rev-vdW-DF2 gives a freestanding sheet of MoWS2Te2 in Cm, monoclinic (2 layers) an E_vac − E_CBM of 4.0 eV.
PBE predicts that the Al_Sn defect in a sheet of SnZnBr6 (1 in 4) has a computed widest DOS gap near the Fermi level E_F of 1.876 eV and a computed electronic gap between occupied and empty levels of 0.000 eV.
Experimentally, the (110) surface of GaAs (F-43m) has a surface energy of 0.86 J/m² (zinc-blende, (110) face). r2SCAN predicts that a cubic gallium(III) arsenide(110) slab (10.2 Å film) (remark: doubtful: it includes the strain energy of another functional's geometry) has an E_surf of 0.7 J m⁻².
SevenNet-0 (machine-learned potential) gives Ni2SrAs2 in I4/mmm, tetragonal a formation energy per atom of -0.7 eV per atom.
Experimentally, CsCl (CsCl type, Pm-3m) has a band gap of 8.3 eV (mostly low-temperature values). PBEsol0 gives rock-salt CsCl in Fm-3m a computed VBM–CBM gap of 6.9 eV.
PBEsol predicts that HfMoSi in Pnma has an a-axis lattice constant of 6.902 Å, a unit-cell edge length b of 3.457 Å, a c-axis lattice parameter of 8.131 Å, a density ρ of 10.36 g/cc, an avg. NN distance r_NN of 2.565 Å and a minimum atomic pair distance r_min of 2.493 Å.
r2SCAN+D3(BJ)-ATM gives the V_Sc⁰ defect (site 3 of 3) in GaSc5N6 in P-3m1, trigonal (48-atom cell, from the pure elements) (remark: doubtful: it includes the strain energy of another functional's geometry) an E_form of 10.6 eV.
LDA gives the (001) surface of Ni3Sn4 in C2/m (5.0 Å film) an electron work function of 4.6 eV.
PBEsol gives Ni substituting for Pd in FePd in R-3m (12.5% Ni) a density of states N(E) averaged over approximately E_F ± 0.4 eV of 0.931 states/eV per atom, a degree of spin polarisation around E_F of -60.70 %, a total magnetization of the cell of 25.07 μB and a largest local spin magnetic moment μ_spin of 2.787 μB.
MACE-MPA-0 (machine-learned potential) predicts that the S_W⁰ defect (site 2 of 2) in Mo2W2SSe7 in P3m1, trigonal (36-atom cell, from the pure elements) (remark: doubtful: it includes the strain energy of another functional's geometry) has an E_form of 4.0 eV.
PBEsol predicts that a Pb3S2Se(11-20) slab in P-3m1, trigonal (6.4 Å film) (remark: doubtful: it includes the strain energy of another functional's geometry) has an E_surf of 0.6 J m⁻².
PBE gives TiTaSr2O6 in Fm-3m, cubic a formation energy per atom of -3.0 eV per atom.
PBEsol gives La2PdPt3Ga3Al3 in P3m1 a density of states N(E) averaged over approximately E_F ± 0.4 eV of 0.420 states/eV per atom and a ΔH_mix relative to La2Pd4Ga3Al3 (P6/mmm) and La2Pt4Ga3Al3 (P6/mmm) of -3.545 meV per atom.
When bulk SiC (cubic, F-43m) is measured, the smallest direct gap is 6.0 eV (300 K). PBEsol gives the (110) surface of 3C-SiC in F-43m (10.8 Å film, hydrogen-capped) a computed lowest direct band-gap energy E_dir of 1.780 eV.
PBE predicts that InAlSc4N6 in C2, monoclinic has a formation energy per atom of -1.3 eV per atom.
PBEsol+D3(BJ) gives an AlIn2PAs2(010) slab in Cm, monoclinic (6.3 Å film) an ionization energy of 5.2 eV.
PBE predicts that the H_i⁰ defect in MgLi in Amm2, orthorhombic (under -1.5% of biaxial strain in the (10-10) plane, 32-atom cell, Li-rich) has an E_form of -0.3 eV.
rev-vdW-DF2 predicts that SnGe7Se5TeS2 in Pm, monoclinic has a direction-averaged hole mass m_h (harmonic mean) of 0.477 m_e and a ΔH_mix relative to SnGe7Se5Te3 (Pm) and SnGe7Se5S3 (Pm) of 1.582 meV per atom.
r2SCAN predicts that a Nb5CN4(110) slab in I4/m, tetragonal (9.9 Å film) has a computed VBM–CBM gap of 0.0 eV.
AM05 gives BiAg6SbSe6 in R3, rhombohedral a formation energy per atom of -0.1 eV per atom.
PBE gives a film, in (10-10) orientation, of ZnO (zinc(II) oxide) (about 14 Å thick) a computed lowest direct band-gap energy E_dir of 0.848 eV.
PBEsol gives a D022 vanadium trialuminide(100) slab (7.5 Å film) a net magnetic moment μ of 0.1 μ_B/atom.
PBE gives the Sb_i⁰ defect in Al5GaSb6 in P3m1, trigonal (36-atom cell) (remark: doubtful) a total magnetization of the cell of 0.334 μB and a largest local spin magnetic moment μ_spin of 0.042 μB.
LDA gives the Sn_Al defect in AgSb2AlTe5 in P3m1, trigonal (1 in 4) a density of states N(E) averaged over approximately E_F ± 0.4 eV of 0.272 states/eV per atom.
PBEsol gives NbHfCN in P4/mmm, tetragonal (under +1.5% of biaxial strain in the (001) plane (on the ordered crystal's own axes)) a density of states N(E) averaged over approximately E_F ± 0.4 eV of 0.355 states/eV per atom.
As measured, MoSe1.5Te0.5 (alloy, P63/mmc) has an optical gap of 1.42 eV (1 layer, photoluminescence peak). PBE predicts that ordered MoSe1.5Te0.5 in Cm, monoclinic has a computed VBM–CBM gap of 0.7 eV.
PBE gives Mg2CdZn2CuO6 in Cm a mean Zn–neighbor distance (4 nearest neighbors) of 2.010 Å and a mean Cu–neighbor distance (4 nearest neighbors) of 1.998 Å.
LDA gives an Al2AsBi(11-20) slab in R3m, rhombohedral (6.3 Å film) an avg. NN distance r_NN of 2.513 Å, a slab thickness between the outermost nuclei of 5.049 Å and a minimum atomic pair distance r_min of 2.424 Å.
SevenNet-l3i5 (machine-learned potential) gives the P_B defect in Rh3LaB in Pm-3m, cubic (1 in 8) an energy of substitution of -0.8 eV.
EAM (force field) gives a MoTa(010) slab in Cmmm, orthorhombic (14.0 Å film) an E_surf of 2.2 J m⁻².
PBEsol gives the (11-20) surface of MgCdSSe in P3m1 (12.5 Å film) an E_vac − E_CBM of 4.1 eV.
PBEsol gives the P_C defect (site 1 of 2) in ordered Si1.5Ge0.5C in P21, monoclinic (1 in 8) (remark: doubtful) a total magnetization of the cell of 0.091 μB and a largest local spin magnetic moment μ_spin of 0.001 μB.